DFT results

compound & symmetry & case & theory & remark & result & expt. \\
\hline
Ag2SiS3 & P21/c & - & HSE & - & computed largest energy gap near the Fermi level 2.533 eV; computed highest occupied to lowest unoccupied eigenvalue gap 2.533 eV & - \\
Ga7Te10 & R32 & Pb substituting for Te (site 1 of 5), 1 in 20 & HSE & - & computed largest energy gap near the Fermi level 0.737 eV; computed highest occupied to lowest unoccupied eigenvalue gap 0.704 eV & - \\
hexagonal GeSb$_4$Te$_7$ & - & - & HSE & - & computed largest energy gap near the Fermi level 0.545 eV; computed highest occupied to lowest unoccupied eigenvalue gap 0.545 eV & GeSb4Te7 (amorphous): optical gap 0.5 eV (film, optical transmission) \\
Li$_2$ThTl$_2$S$_4$ & C2/m, no. 12 & - & HSE & - & computed largest energy gap near the Fermi level 2.640 eV; computed highest occupied to lowest unoccupied eigenvalue gap 2.640 eV & - \\
alpha-Zn3P2 & P42/nmc & Mo substituting for Zn (site 3 of 3), 1 in 24 & r2SCANh & - & computed largest energy gap near the Fermi level 0.444 eV; computed highest occupied to lowest unoccupied eigenvalue gap 0.444 eV & undoped Zn3P2 (tetragonal, P42/nmc): band gap 1.5 eV (direct) \\
In$_2$Ga$_4$P$_3$As$_3$ & P-4m2, no. 115 & neutral interstitial H, cell size N$_{atoms}$ = 24 & PBE0 & doubtful: the run may have ended in a false, metastable or unconverged electronic or spin state & computed largest energy gap near the Fermi level 0.685 eV; computed highest occupied to lowest unoccupied eigenvalue gap 0.000 eV; net spin magnetization integrated over the cell 0.500 μB; max. atomic spin moment m$_s$ 0.121 μB & - \\
RbH$_4$VO$_2$F$_4$ & C2/c, no. 15 & neutral H-site vacancy (site 2 of 2), cell size N$_{atoms}$ = 24 & HSE & doubtful & computed largest energy gap near the Fermi level 2.309 eV & - \\
MgZn$_6$O$_7$ & R3m, no. 160 & neutral Mg antisite on the Zn site (site 5 of 6), cell size N$_{atoms}$ = 42 & HSE & - & computed largest energy gap near the Fermi level 2.699 eV; computed highest occupied to lowest unoccupied eigenvalue gap 2.699 eV & - \\
ReSSe & I-4m2, no. 119 & - & HSE & - & computed largest energy gap near the Fermi level 1.026 eV; computed highest occupied to lowest unoccupied eigenvalue gap 1.026 eV & ReSSe (alloy, P-1): optical gap 1.39 eV (exciton peak in optical absorption) \\
Cd10SSe5Te4 & P1 & - & r2SCAN+D3(BJ)-ATM & - & computed largest energy gap near the Fermi level 0.557 eV; computed highest occupied to lowest unoccupied eigenvalue gap 0.557 eV & - \\
triclinic CaGe$_2$O$_5$ & - & Ag substitutional on Ge (site 3 of 3), 1 out of 8 & HSE & - & computed largest energy gap near the Fermi level 1.939 eV; computed highest occupied to lowest unoccupied eigenvalue gap 1.939 eV; net spin magnetization integrated over the cell 1 μB; max. atomic spin moment m$_s$ 0.722 μB & - \\
Pb$_7$SeTe$_6$ & I4/mmm, no. 139 & - & HSE & - & computed largest energy gap near the Fermi level 1.004 eV; computed highest occupied to lowest unoccupied eigenvalue gap 1.004 eV & - \\
Na$_2$SVO$_4$F$_3$ & P-1, no. 2 & neutral O-site vacancy (site 1 of 4), cell size N$_{atoms}$ = 44 & r2SCAN+D3(BJ) & - & computed largest energy gap near the Fermi level 0.982 eV; computed highest occupied to lowest unoccupied eigenvalue gap 0.784 eV & - \\
LiLuC$_2$O$_6$ & R-3, no. 148 & - & HSE & - & computed largest energy gap near the Fermi level 6.572 eV; computed highest occupied to lowest unoccupied eigenvalue gap 6.572 eV & - \\
NaO2Br & P21/c & neutral O interstitial, 32-atom cell & HSE & - & computed largest energy gap near the Fermi level 3.663 eV; computed highest occupied to lowest unoccupied eigenvalue gap 3.663 eV & - \\
ordered AgInSe$_{0.5}$Te$_{1.5}$ & C2, no. 5 & Sn substitutional on In, 1 out of 8 & HSE & - & computed largest energy gap near the Fermi level 0.488 eV; computed highest occupied to lowest unoccupied eigenvalue gap 0.000 eV & - \\
MoOCl3 & C2 & P substituting for O, 1 in 6 & HSE & - & computed largest energy gap near the Fermi level 1.995 eV; computed highest occupied to lowest unoccupied eigenvalue gap 1.995 eV; net spin magnetization integrated over the cell 5 μB; max. atomic spin moment m$_s$ 0.849 μB & - \\
ScIn2N3 & Immm & - & r²SCAN & - & computed largest energy gap near the Fermi level 1.278 eV; computed highest occupied to lowest unoccupied eigenvalue gap 1.278 eV & - \\
KLi$_2$Sb & R3m, no. 160 & Bi substitutional on Sb, 1 out of 8 & GGA-PBEsol & - & computed largest energy gap near the Fermi level 0.338 eV; computed highest occupied to lowest unoccupied eigenvalue gap 0.338 eV & - \\
Cs$_2$LiBi & Cmcm, no. 63 & Te substitutional on Bi, 1 out of 8 & GGA-PBEsol & - & computed largest energy gap near the Fermi level 0.524 eV; computed highest occupied to lowest unoccupied eigenvalue gap 0.000 eV & - \\
KCdFCl$_2$ & P2$_1$/m, no. 11 & neutral interstitial H, cell size N$_{atoms}$ = 30 & HISS & - & computed largest energy gap near the Fermi level 3.505 eV; computed highest occupied to lowest unoccupied eigenvalue gap 1.668 eV; net spin magnetization integrated over the cell 1 μB; max. atomic spin moment m$_s$ 0.325 μB & - \\
ordered InP$_{0.4}$As$_{0.6}$ & F222, no. 22 & Sn substitutional on As (site 2 of 2), 1 out of 9 & HSE & - & computed largest energy gap near the Fermi level 0.305 eV; computed highest occupied to lowest unoccupied eigenvalue gap 0.000 eV & InP0.4As0.6 (alloy, F-43m): band gap 0.79 eV (film, 77 K, photoluminescence) \\
ZrSn$_3$S$_7$Se & P1, no. 1 & - & HSE06+D3(BJ) & - & computed largest energy gap near the Fermi level 0.835 eV; computed highest occupied to lowest unoccupied eigenvalue gap 0.835 eV & - \\
Ba2CuF6 & Cmce & - & r2SCAN+rVV10 & - & computed largest energy gap near the Fermi level 3.161 eV; computed highest occupied to lowest unoccupied eigenvalue gap 1.652 eV & - \\